First-principles data

compound & space group & system & measured & functional & remark & result \\
\hline
β-Y2Si2O7 & C2/m & under biaxial strain of -0.75% in the (100) plane & unstrained Y2Si2O7 (C2/m): volume 12.92 Å³/atom (280 K, diffraction) & DFT (PBEsol) & - & atomic volume 12.8 Å³ per atom \\
Ti2TaMoNb2C6 & C2 & - & - & PET-OMat-S (machine-learned potential) & - & atomic volume 10.8 Å³ per atom \\
Ti3Zn2Ga & Cmmm & - & - & r2SCAN meta-GGA & - & electronic DOS in a window of about ±0.2 eV centered on the Fermi energy 0.864 states/eV per atom \\
HgMoO4 & C2/c & ε = +2.4% along [100], all other strain components zero & - & LAK & - & calculated band-gap energy 2.55 eV \\
Ba4AgAu3As2P2 & Imm2 & - & - & r2SCAN meta-GGA & - & atomic volume 26.8 Å³ per atom \\
Ga4Al3Sb4As3 & R3m & - & - & MACE-MPA-0 (machine-learned potential) & - & C44 23.24 GPa; ν_VRH 0.294; empirically estimated Vickers hardness 3.976 GPa; longitudinal sound velocity v_l (polycrystalline) 4.378 km/s; aggregate shear-wave velocity V_S 2.364 km/s; elastic-constant Debye temperature T_D 261.9 K \\
PtN2O2 & R-3m & +4.5% biaxial strain in the (0001) plane & - & r²SCAN+D3(BJ) & - & calculated band-gap energy 1.37 eV \\
Rb4SeTe & R-3m & - & - & DFT (PBEsol) & without LO-TO splitting & top zone-centre optical mode 102 1/cm \\
KICl2 & P63/mmc & - & - & SCAN+rVV10 & - & electron effective mass 0.87 m_e \\
2H-WSe2 & P63/mmc & +1.2% shear, axes [11-20] and [1-100] & - & rVV10 & - & strain energy E_s 0.659 meV per atom; τ_shear 0.817 GPa \\
ScBiSbInO6 & R3 & - & - & HSEsol & - & calculated band-gap energy 3.82 eV \\
VNb2Mo5 & I4/mmm & - & - & PET-OMAD-S (machine-learned potential) & - & lowest zone-centre optic mode frequency (negative when imaginary) 157.7 1/cm \\
Mg3Cu2Se5 & R-3m & - & - & MACE-MPA-0 (machine-learned potential) & - & lowest zone-centre optic mode frequency (negative when imaginary) 28.89 1/cm \\
AlB2P3 & P3m1 & +0.75% uniaxial strain parallel to [0001] & - & r2SCAN meta-GGA & - & atomic volume 14.5 Å³ per atom \\
Zr2TaSi2 & P4/mbm & - & - & PET-OMat-S (machine-learned potential) & - & lowest zone-centre optic mode frequency (negative when imaginary) 100.1 1/cm \\
ZrV4W & F-43m & - & - & GAM & - & electronic DOS in a window of about ±0.2 eV centered on the Fermi energy 1.825 states/eV per atom \\